Calculated properties

## Pb7S5SeTe (R3m)
DFT (PBEsol) results
V/N: 27 Å³/atom

## AlCoSr2 (No. 160)
N12 results
V/N: 30 Å³/atom

## GaB4P4Sb (Imm2)
r2SCAN meta-GGA results
V/N: 14 Å³/atom

## InHg2CuSe4 (No. 8)
PET-OMAD-S (machine-learned potential) results
V/N: 26 Å³/atom

## C8O4Se2 (No. 58)
r2SCAN+D3(BJ) results
V/N: 15 Å³/atom
lab value: volume = 15.39 Å³/atom (diffraction)

## Rh3CoTa12 (No. 202)
r2SCAN meta-GGA results
V/N: 17 Å³/atom

## TiNb2Ba3O9 (No. 164), at 10 gigapascals
PET-OMAD-S (machine-learned potential) results
V/N: 13 Å³/atom

## Al4Fe5Cr (No. 123), ε_[001] = +0.75%, uniaxial
DFT (PBEsol) results
V/N: 11 Å³/atom

## 1T-PdSe2
DFT-LDA results
V/N: 19 Å³/atom
lab value: PdSe2 (Pbca): volume = 21.20 Å³/atom (diffraction)

## Al6CoGe2 (No. 174), ε_[11-20] = -3%, uniaxial
r2SCAN meta-GGA results
V/N: 16 Å³/atom

## gupeiite (Fe3Si), spin-paired calculation
MS1 results
V/N: 10 Å³/atom
lab value: Fe3Si (Fm-3m): volume = 11.24 Å³/atom (diffraction)

## Mo2As2P (No. 38)
r2SCAN meta-GGA results
V/N: 17 Å³/atom

## InAg2Ni3 (No. 5)
optPBE-vdW results
V/N: 15 Å³/atom

## Al5Cu2AgNi2 (No. 12), +2.4% biaxial strain parallel to (010)
DFT (PBEsol) results
V/N: 14 Å³/atom

## Mg2Fe10As3P (C2)
MACE-MPA-0 (machine-learned potential) results
remark: doubtful: it relaxed to a cell whose proportions differ from the given one's by over 8%
V/N: 13 Å³/atom

## CuCoRuTi3 (No. 139)
PET-OMat-S (machine-learned potential) results
V/N: 14 Å³/atom